Calculated properties

Formula, Space group, Case, Functional, Result, expt.
In3GaN4, Pm, +1.5% biaxial strain in the (001) plane, GFN1-xTB (tight binding), E(ε) − E(0) 3.134 meV atom⁻¹; mean in-plane stress (negative in compression) 2.044 GPa, -
wurtzite GaAs, P63mc, -, GGA-PBEsol, bulk elastic modulus 70 GPa, "GaAs (cubic, F-43m): bulk modulus = 75 GPa"
tetragonal Hf1 O8 Si2 Sn1, I-4m2, applied [100]–[001] shear of +1.5%, HSE06@PBE, calculated minimum direct band gap 4.402 eV, -
rhombohedral Li2 Mo1 O6 Ti1, R-3, -, DFT-LDA, average volume per atom 9.6 A^3/atom, -
rock-salt tantalum(IV) carbide, Fm-3m, -, r²SCAN, bulk elastic modulus 340 GPa, bulk modulus = 344 GPa (room-temperature experiment of Brown et al. 1966)
rhombohedral rubidium hexafluoridobromate(V), R-3, same cell size and shape as CsBrF6, vdW-DF-C09, lowest zone-center optical phonon frequency (negative if imaginary) 53.73 1/cm, -
tetragonal Se5 Sn4 Zn1, I4/mmm, at 3 gigapascals, GGA-PBEsol, DOS near EF (about ±0.2 eV) 0.118 states/eV per atom, -
hexagonal Ba1 Cl6 Sr2, P-6, "(0001) biaxial strain, ε = -4.5%", PET-OMat-S (machine-learned potential), average volume per atom 26.2 A^3/atom, -